Computed values

Ta2Nb4AsP5 (Cm, No. 8), -1% [010] uniaxial strain by r2SCAN → energy relative to the unstrained cell 1.355 meV/atom, uniaxial stress, positive in tension -2.503 GPa
GaScN2 (P3m1), on the lattice of GaAlN2 by HSE06 → calculated smallest direct gap 4.561 eV
Ga3As2N, freestanding sheet by LDA → electron affinity 4.6 eV
Hf2AuCuSi4 (P-4m2), +1.6% biaxial strain in the (110) plane by PBEsol → calculated band gap 0.0 eV
anhydrite II (calcium sulphate), +1% biaxial strain parallel to (100), zero out-of-plane strain by PET-OMAD-S (machine-learned potential) → energy relative to the unstrained cell 1.321 meV/atom, mean in-plane stress, positive in tension 1.629 GPa
ZrReS2Te2 (P-6m2, No. 187) by PBE+D3(BJ) → density 7.550 g/cm³, mean distance to the nearest neighbour 2.666 Å, lattice constant a 3.371 Å, lattice constant c 13.34 Å, mean distance from the Zr site to its 6 nearest neighbours 2.922 Å
Li6NBr3 (Fm-3m, No. 225) by PBE → formation energy -1.1 eV/atom
Rb2LiRhF6 (P-3m1, No. 164) by PBEsol → density 4.243 g/cm³, mean distance to the nearest neighbour 2.181 Å, lattice constant a 5.915 Å, lattice constant c 5.100 Å, mean distance from the F site to its 2 nearest neighbours 2.003 Å
Pb2SSe (P2/m), +1% biaxial strain in the (010) plane by PBEsol → lowest optical phonon at the zone centre (negative if imaginary) 24.17 cm⁻¹
W2VSi6 (Fmmm, No. 69) by SevenNet-0 (machine-learned potential) (remark: without LO-TO splitting) → highest zone-center phonon 372 cm-1
CsAgO (I4/mmm, No. 139) by PBEsol → volume 26 Å³/atom [observed: volume = 26.96 Å³/atom (diffraction)]
AuCuCoSn (P3m1, No. 156) by LDA → formation energy 0.1 eV/atom
TlO4Cl (F-43m) by HSE06 → calculated smallest direct gap 6.290 eV
gamma-cuprous bromide by r2SCAN → hole mass (harmonic mean over directions) 0.638 m_e [observed: hole mass = 1.4 m_e (weighted average)]
ZrMoTe4 (Pmn21, No. 31) by PBE+D3(BJ) → density 7.453 g/cm³, mean distance to the nearest neighbour 2.774 Å, lattice constant a 3.488 Å, lattice constant b 6.783 Å, lattice constant c 13.14 Å, mean distance from the Zr site to its 8 nearest neighbours 2.941 Å
LiMg6InO8 (P4/mmm, No. 123) by mBJ → electron effective mass 0.50 m_e
Ba3O2Se (I4/mmm, No. 139) by HSE06@PBE → calculated band gap 2.7 eV
Ba2AgSb (Fm-3m) by optB88-vdW (remark: without LO-TO splitting) → highest zone-center phonon 89 cm-1
hcp copper (P63/mmc, No. 194) by GFN1-xTB (tight binding) → lowest optical phonon at the zone centre (negative if imaginary) 65.57 cm⁻¹
Hf2Zr2NbC3N2 (Imm2, No. 44), biaxial ε_∥ = -3%, (100) plane by r2SCAN → density of states within about 0.2 eV of the Fermi level 0.233 states/eV per atom, energy relative to the unstrained cell 42.51 meV/atom, mean in-plane stress, positive in tension -19.63 GPa
ZnSnO3 (zinc tin trioxide) (R3c, No. 161) by PBEsol (remark: doubtful: it includes the strain energy of another functional's geometry) → formation energy -1.6 eV/atom
Hf2Rh (I4/mcm, No. 140), biaxial ε_∥ = +2%, (100) plane by PBEsol → density of states within about 0.2 eV of the Fermi level 1.148 states/eV per atom, energy relative to the unstrained cell 1.677 meV/atom, mean in-plane stress, positive in tension 1.417 GPa
BaCaCu4O4 (I-4m2, No. 119) by MACE-MPA-0+D3(BJ) (machine-learned potential) (remark: without LO-TO splitting) → highest zone-center phonon 596 cm-1
Hf3P2S3 (P-62m, No. 189), +1.2% [11-20] uniaxial strain by r2SCAN+rVV10 → density of states within about 0.2 eV of the Fermi level 0.124 states/eV per atom